CsIn4Cl5 (C2/m, monoclinic) by HSE06 → theoretical bandgap 2.6 eV
CsKCdF4 (I4mm, tetragonal) by r²SCAN → energy separation ΔE to the next valence band 0.01 eV
Mg2FePt9 (P4/mmm) by r²SCAN → average QTAIM atomic volume of Mg 4.9 Å3, average QTAIM atomic volume of Fe 9.4 Å3, average QTAIM atomic volume of Pt 17.8 Å3
PaNp4S10 (I4/m, tetragonal) by HSE06 → theoretical bandgap 0.3 eV
TiNiSn (titanium nickel tin) (Pnma, orthorhombic) by r²SCAN → ε″ (interband, 0.5 eV) 46, ε″ (interband, 0.75 eV) 37, ε″ (interband, 1 eV) 28, ε″ (interband, 1.25 eV) 26, ε″ (interband, 1.5 eV) 24, ε″ (interband, 2 eV) 17
MnCr2NbO8 (Cmmm) by r²SCAN+U → occupation n_3d per Mn atom 4.8, Mn 3d-band center vs. VBM (occupied states) -4.76 eV, occupation n_3d per Cr atom 4.0, Cr 3d-band center vs. VBM (occupied states) -2.83 eV, occupation n_4d per Nb atom 2.4, Nb 4d-band center vs. VBM (occupied states) -4.93 eV
NaIn2AlCl6 (P-3m1) by HSE06 → theoretical bandgap 4.5 eV
Y3CoRh (P21/m, monoclinic) by r²SCAN → worst-axis ρ0λ 38.6 ×10⁻¹⁶ Ω m²
SrTh(CN2)3 (R3, rhombohedral) by r²SCAN → occupation n_6d per Th atom 1.6, Th 6d-band center vs. VBM (occupied states) -3.93 eV, occupation n_5f per Th atom 0.6, Th 5f-band center vs. VBM (occupied states) -2.17 eV, occupation n_2p per C atom 1.9, C 2p-band center vs. VBM (occupied states) -4.31 eV
Ba2AgAu6Ga (R-3m) by r²SCAN → average imaginary part of the interband relative permittivity (800–2500 nm) 27
InSnSb (Cm) by r²SCAN+rVV10 → ΔHf 0.0 eV atom⁻¹
Tl3Mg2Br7 (Cmmm, orthorhombic) by r²SCAN+rVV10 → electron effective mass for density of states calculations 0.47 m0, effective conduction band density of states (300 K) 8.2e+18 cm⁻³, splitting between the lowest and second-lowest conduction bands 0.80 eV, effective hole mass 1.8 m0, density-of-states mass md* for holes 5.8 m0, 300 K effective density of valence-band states NV 3.5e+20 cm⁻³
Bi4As2Se3 (P-3m1, trigonal) by r²SCAN+rVV10 → incompressibility 43 GPa
NaTlAl2Cl8 (R-3) by r²SCAN+rVV10 → ΔE_hull 0.0 meV atom⁻¹, cohesive energy per atom 3.64 eV atom⁻¹, density 3.02 g/cm^3, heat of formation with spin-orbit effects included -1.831 eV atom⁻¹
LaTiIr2Zn (I-4m2, tetragonal) by r²SCAN (remark: metallic, and in good metals electrons carry most of the heat) → ratio of bulk to shear moduli (K/G) 5.11, longitudinal sound velocity 3.98 km/s, speed of sound (transverse waves) 1.57 km/s, average sound speed v_avg 1.78 km/s, Debye temperature θD 198 K, theoretical minimum κL 0.55 W m-1 K-1
ZrRhPd (Cm, monoclinic) by r²SCAN → average imaginary part of the interband relative permittivity (800–2500 nm) 31
NaGaPH (P3m1) by r²SCAN → band-gap shift per unit pressure 24.1 meV/GPa, theoretical bandgap volume deformation potential αV -0.84 eV, theoretical derivative of the smallest direct gap with respect to ln V -4.48 eV, B 34.7 GPa
K2Mn3Te4 (Ibam, orthorhombic) by r²SCAN+rVV10 → electron band mass 3.20 m0
Sr2NiCu3 (Fmmm) by r²SCAN → σ_abs/V for a small spherical nanoparticle in water at λ = 400–700 nm 20 μm²/μm³, σ_abs/V for a small spherical nanoparticle in water at λ = 700–1350 nm 8.3 μm²/μm³
zirconium carbosulfide MAX phase (P63/mmc, hexagonal) by r²SCAN → incompressibility 173 GPa [experiment: bulk modulus = 186 GPa (powder, 295 K, synchrotron XRD in a diamond anvil cell to 46 GPa)]
K2LiCoH6 (P-3m1, trigonal) by r²SCAN → mean atomic volume 13 Å^3/atom
WMo2Se2S4 (P3m1) by r²SCAN+rVV10 → electron effective mass for density of states calculations 1.5 m0, effective conduction band density of states (300 K) 4.6e+19 cm⁻³, splitting between the lowest and second-lowest conduction bands 0.34 eV, effective hole mass 0.99 m0, density-of-states mass md* for holes 0.93 m0, 300 K effective density of valence-band states NV 2.2e+19 cm⁻³
VFe6Si5 (Immm, orthorhombic) by r²SCAN → largest local spin moment inside an integration sphere 0.70 μB, energy of the most stable non-altermagnetic spin configuration with respect to the most stable altermagnetic one -27 meV per magnetic atom
YCuSe2 (Pnma) by HSE06 → theoretical Eg^dir 2.26 eV, theoretical band gap with SOC 2.15 eV